Calculated properties

DFT-LDA run on RbLi2Bi (space group Fm-3m, #225) finished: compression modulus = 25 GPa
DFT (PBEsol) run on pyrite-type SiN2, +1.5% uniaxial strain along [110], other dimensions held finished: energy relative to the unstrained structure = 4.074 meV/atom, uniaxial stress σ (positive in tension) = 11.73 GPa
r2SCAN+rVV10 run on Ti2Si3 (space group P6_3/mmc, #194) finished: volume = 16.5 Å3/atom
PET-MAD-S 1.6 (machine-learned potential) run on Si2CN4 (space group Aea2), -1.2% uniaxial strain along [100] finished: energy relative to the unstrained structure = 0.775 meV/atom, uniaxial stress σ (positive in tension) = -1.631 GPa
DFT (PBEsol) run on Ba2BiSbO2Te3 (space group Cm, #8) (remark: doubtful) finished: relative permittivity ε_r (electronic contribution, averaged over directions) = 13.34, directionally averaged long-wavelength refractive index = 3.652
DFT (PBEsol) run on ScTaB4 (space group P6/mmm, #191), on the lattice of ScVB4 finished: room-temperature resistivity = 6.1 μΩ·cm
HSE06 hybrid DFT run on Ca3MgC4N8 (space group R-3m) (remark: doubtful: it includes the strain energy of another functional's geometry) finished: energy relative to the composition-weighted average of MgCN2 and CaCN2 in their R-3m forms = 22.65 meV/atom
DFT-LDA run on NbAs (space group I4_1md, #109), +2% biaxial strain in the (110) plane finished: volume = 17.4 Å3/atom; vs lab value: unstrained NbAs (I41md): volume = 17.39 Å³/atom (diffraction)